We ran HSE06 on O5 Si1 W1 (#15) and found that its calculated direct band gap is 4.34 eV, its calculated E_g^SOC is 4.25 eV, its ρ is 5.46 g/cc and its E_hull (compound itself excluded from the hull) is 262 meV/atom.

When Cu2 Se2 Si1 Te2 Zn1 (#5) is calculated with HSE06, the calculated direct band gap is 1.36 eV and the calculated E_g^SOC is 1.21 eV.

When Lu6 O12 W1 (#148) is calculated with HSE06, the calculated direct band gap is 4.41 eV and the calculated E_g^SOC is 4.23 eV.

When Cu1 O1 Se1 Y1 (#129) is calculated with HSEsol, the calculated direct band gap is 2.46 eV, the calculated E_g^SOC is 2.37 eV, the ρ is 6.45 g/cc and the E_hull (compound itself excluded from the hull) is -33 meV/atom. In the lab, it shows an optical gap of 2.58 eV (tetragonal, powder, direct, diffuse reflection) and an optical gap of 2.58 eV (polycrystal, bulk).

When Ba1 Ni1 O6 Te1 (#149) is calculated with r2SCANh, the calculated direct band gap is 2.75 eV, the ρ is 5.46 g/cc and the E_hull (compound itself excluded from the hull) is 16 meV/atom.

We ran HSE06 on SnC6P2H18Cl4 (P21/c) and found that its calculated direct band gap is 4.44 eV.

We ran HSE06 on rhombohedral perovskite LaGaO3 and found that its calculated direct band gap is 5.65 eV. Experiment gives LaGaO3 (Pnma) a band gap of 4.4 eV.

We ran HSE06 on Ba2 Mg1 O6 Te1 (#225) and found that its calculated direct band gap is 4.10 eV, its calculated E_g^SOC is 4.10 eV, its ρ is 6.48 g/cc and its E_hull (compound itself excluded from the hull) is -63 meV/atom.